Calculated properties

[rev-vdW-DF2] HfPtS4 [P2/m, No. 10]: electron effective mass = 0.42 m₀
[WC] O4SiSn [Cmmm, No. 65], -1.5% (001) biaxial strain: calculated bandgap = 2.37 eV
[DFT-r2SCAN] Na3GaF6 [Fm-3m] (remark: doubtful): harmonic average of the effective mass of holes over crystal directions = 3.243 m₀
[LAK] MgCu3 [Cmmm] (remark: doubtful: it includes the strain energy of another functional's geometry): enthalpy of formation = 0.03 eV atom⁻¹
[PBE+D3(BJ)] GaInSe2 [R3m, No. 160], -0.8% (0001) biaxial strain: lattice parameter a = 3.865 Å, cell length c = 24.50 Å, crystal density = 5.382 g/cm^3, average nearest-neighbor distance = 2.565 Å, minimum distance from In to its nearest neighbors = 2.621 Å, first-shell In bond distance (max.) = 2.626 Å
[PBE+D3(BJ)] MoSSe [P63mc, No. 186]: cell volume per atom = 18.4 Å^3/atom
[DFT-r2SCAN] antifluorite Rb2Se [Fm-3m, No. 225]: lowest zone-centre optic mode frequency (negative when imaginary) = 76.64 cm-1
[PBEsol+D3] Al6As5Sb [P3m1], -0.5% biaxial strain in the (0001) plane: calculated bandgap = 0.44 eV
[DFT-HSE06] AuGaSeTe [Cc, No. 9] (remark: doubtful: the gap is so narrow that the bands may be crossed or inverted): calculated bandgap = 0.10 eV
[DFT-PBE] GeO8Si2Sn [P2/m, No. 10]: harmonic average of the effective mass of holes over crystal directions = 1.373 m₀, Voigt–Reuss–Hill shear modulus = 137.8 GPa, Hill-averaged Young's modulus = 344.4 GPa, polycrystalline Poisson's ratio ν (Hill average) = 0.250, polycrystalline longitudinal sound velocity = 8.705 km s⁻¹
[DFT-PBEsol] GeO8Zr3 [Pmmm, No. 47]: cell volume per atom = 10.5 Å^3/atom [experimental value: GeO8Zr3 (I-42m): volume 10.91 Å³/atom (diffraction)]
[PBE+D3(BJ)] Mo3ReS8 [Imm2, No. 44], at 1 gigapascals: first-shell Re bond distance (max.) = 2.401 Å, relative volume change = -1.856 %
[MACE-MPA-0 (machine-learned potential)] B12PbSn [P4/mmm, No. 123], at 6 gigapascals: cell volume per atom = 10.1 Å^3/atom
[PET-OMat-S (machine-learned potential)] In2TeSe, sheet, +1.5% biaxial strain in its plane: lowest zone-centre optic mode frequency (negative when imaginary) = 33.78 cm-1
[PET-OMAD-S (machine-learned potential)] Pt3Hg [Pm-3m] (remark: without LO-TO splitting): top zone-centre optical mode = 174 cm-1
[DFT-PBE] wurtzite CSn [P63mc, No. 186]: calculated bandgap = 0.82 eV
[MACE-MPA-0 (machine-learned potential)] GeO4Sn, free-standing 2D crystal: enthalpy of formation = -1.62 eV atom⁻¹
[GW (G₀W₀@PBE)] rutile GeO2: calculated minimum direct band gap = 3.630 eV [experimental value: band gap 4.6 eV (rutile)]
[DFT-PBEsol] Ag2AuBr3 [P-3m1] (remark: doubtful): DOS near EF (about ±0.2 eV) = 0.050 states/eV per atom
[PBE+D3(BJ)] AlGa2NP2 [P3m1, No. 156], -1.5% biaxial (11-20) strain at constant perpendicular cell length: energy relative to the unstrained structure = 6.285 meV per atom, average of the two in-plane principal stresses (tension taken as positive) = -3.959 GPa
[DFT-PBEsol] bcc Au: D(EF) = 0.286 states/eV per atom, average Fermi velocity = 14.03 10⁵ m/s, single-crystal elastic constant C11 = 165.1 GPa, single-crystal elastic constant C12 = 175.1 GPa, single-crystal elastic constant C44 = 70.59 GPa
[DFT-PBEsol] Ba2CuO6W [Fm-3m, No. 225]: lattice parameter a = 8.084 Å, crystal density = 7.769 g/cm^3, average nearest-neighbor distance = 2.136 Å, minimum distance from W to its nearest neighbors = 1.933 Å, first-shell W bond distance (max.) = 1.933 Å
[DFT-PBE] Al2GaN4Sc [P-42m, No. 111]: electron effective mass = 0.31 m₀
[DFT-PBEsol] Al3AuLa [I4mm, No. 107] (remark: without LO-TO splitting): top zone-centre optical mode = 349 cm-1
[DFT-PBE] GeN8Si5 [Pm, No. 6], -1.5% (001) biaxial strain: calculated minimum direct band gap = 4.144 eV
[RPBE] B1 PbTe: Voigt–Reuss–Hill shear modulus = 22.26 GPa, Hill-averaged Young's modulus = 54.88 GPa, single-crystal elastic constant C11 = 91.31 GPa, single-crystal elastic constant C12 = 5.67 GPa, single-crystal elastic constant C44 = 13.90 GPa, polycrystalline Poisson's ratio ν (Hill average) = 0.233 [experimental value: shear modulus 21.1 GPa (rock salt, ultrasonic sound velocity), Young's modulus 56 GPa (cubic, polycrystal, 293 K, isotropic average from single-crystal data), C11 105.3 GPa (single crystal, 300 K), C12 7 GPa (single crystal, 300 K), C44 13.4 GPa (at 303 K), Poisson's ratio 0.26]
[DFT (LDA)] Sn3N4 [I-43d] (remark: doubtful): harmonic average of the effective mass of holes over crystal directions = 1.655 m₀
[LAK] 3C-GaP: cell volume per atom = 21.0 Å^3/atom [experimental value: volume 20.24 Å³/atom (diffraction)]
[DFT-PBE] HfSi4Ti2Zr [Pm, No. 6], +1.2% (001) biaxial strain: DOS near EF (about ±0.2 eV) = 0.293 states/eV per atom, energy relative to the unstrained structure = 3.865 meV per atom, average of the two in-plane principal stresses (tension taken as positive) = 3.112 GPa
[DFT-r2SCAN] Ge2NbSi4W2 [C2/m, No. 12]: mean Nb-site bond distance (CN = 10) = 2.676 Å
[SevenNet-l3i5 (machine-learned potential)] CuIr [R-3m, No. 166]: lowest zone-centre optic mode frequency (negative when imaginary) = 79.88 cm-1
[PET-OMat-S (machine-learned potential)] CoGePd5Si2 [Amm2, No. 38], [100] axis strained uniaxially by -3%: energy relative to the unstrained structure = 2.822 meV per atom, uniaxial stress σ (positive in tension) = -1.921 GPa